Calculated properties

We ran HSE06 on In₃ScS₆ in No. 146 and found that its theoretical smallest direct gap is 2.43 eV.
We ran HSE06 on lithium hexafluorotantalate in No. 148 and found that its theoretical smallest direct gap is 8.71 eV.
When Zn3Zr2O7 in Cmc21 is calculated with HSE06, the theoretical smallest direct gap is 4.50 eV, the density is 5.92 g/cm³ and the E_hull (compound itself excluded from the hull) is 120 meV atom⁻¹.
We ran HSE06+D3 on chalcopyrite magnesium germanium arsenide and found that its theoretical smallest direct gap is 1.78 eV, its theoretical band gap including spin-orbit coupling is 1.72 eV, its density is 4.33 g/cm³ and its E_hull (compound itself excluded from the hull) is 33 meV atom⁻¹.
When ordered CdTe₀.₈S₀.₂ in No. 82 is calculated with HSE06, the theoretical smallest direct gap is 1.58 eV.
We ran r2SCANh on BeZnO₂ in No. 33 and found that its theoretical smallest direct gap is 4.52 eV, its density is 4.94 g/cm³ and its E_hull (compound itself excluded from the hull) is 28 meV atom⁻¹.
When CdSb-type zinc monoarsenide is calculated with HSE06, the theoretical smallest direct gap is 1.37 eV.
When matlockite-type calcium hydride bromide is calculated with HSE06, the theoretical smallest direct gap is 5.19 eV and the theoretical band gap including spin-orbit coupling is 5.14 eV.
When HfBa₂O₄ in No. 139 is calculated with PBE0, the theoretical smallest direct gap is 5.80 eV, the density is 7.36 g/cm³ and the E_hull (compound itself excluded from the hull) is -10 meV atom⁻¹.
We ran r2SCAN0 on Mg₄Bi₂O₉ in No. 165 and found that its theoretical smallest direct gap is 4.21 eV, its density is 6.53 g/cm³ and its E_hull (compound itself excluded from the hull) is 11 meV atom⁻¹.
We ran HSE06 on InGa3Se4 in P63mc and found that its theoretical smallest direct gap is 1.68 eV.
We ran HSE06 on TaBa₂TlO₆ in No. 225 and found that its theoretical smallest direct gap is 4.19 eV and its theoretical band gap including spin-orbit coupling is 3.87 eV.
We ran HSE06 on ordered Cd₀.₅Zn₀.₅S in No. 115 and found that its theoretical smallest direct gap is 2.58 eV.
When KGd2CuS4 in Cmcm is calculated with HSE06, the theoretical smallest direct gap is 2.05 eV.
When MoV₃O₆ in No. 146 is calculated with HSE06, the theoretical smallest direct gap is 1.81 eV and the theoretical band gap including spin-orbit coupling is 1.53 eV.
When MoLaO₄ in No. 14 (no spin) is calculated with HSE06, the theoretical smallest direct gap is 1.63 eV and the density is 6.23 g/cm³.
We ran r2SCAN on GaSiO₃ in No. 15 and found that its theoretical smallest direct gap is 3.53 eV.
When gallium telluride in No. 160 is calculated with vdW-DF3-opt2, the theoretical smallest direct gap is 0.31 eV. In experiments on GaTe (P63/mmc), the smallest direct gap is 1.45 eV (film, optical transmission).
When Ti₄PbCa₃O₁₂ in No. 6 is calculated with HSE06, the theoretical smallest direct gap is 3.10 eV, the density is 5.15 g/cm³ and the E_hull (compound itself excluded from the hull) is 22 meV atom⁻¹.
When layered perovskite rubidium lanthanum tantalate is calculated with HSE06, the theoretical smallest direct gap is 4.07 eV, the density is 6.84 g/cm³ and the E_hull (compound itself excluded from the hull) is 16 meV atom⁻¹.
We ran HSE06 on Ca2ZrF8 in P-421c and found that its theoretical smallest direct gap is 9.00 eV and its theoretical band gap including spin-orbit coupling is 8.96 eV.
When lanthanum yttrium oxide in No. 73 is calculated with HSE06, the theoretical smallest direct gap is 5.24 eV, the theoretical band gap including spin-orbit coupling is 5.22 eV, the density is 5.55 g/cm³ and the E_hull (compound itself excluded from the hull) is 32 meV atom⁻¹.
When BaSr3Bi2O in I4mm is calculated with HSE06, the theoretical smallest direct gap is 1.26 eV.
When chalcopyrite copper indium telluride is calculated with HSE06, the theoretical smallest direct gap is 1.03 eV, the theoretical band gap including spin-orbit coupling is 0.78 eV, the density is 5.88 g/cm³ and the E_hull (compound itself excluded from the hull) is -65 meV atom⁻¹. Experiment gives it a band gap of 0.95 eV, a band gap of 1.0 eV and a density of 6.1 g/cm³ (chalcopyrite).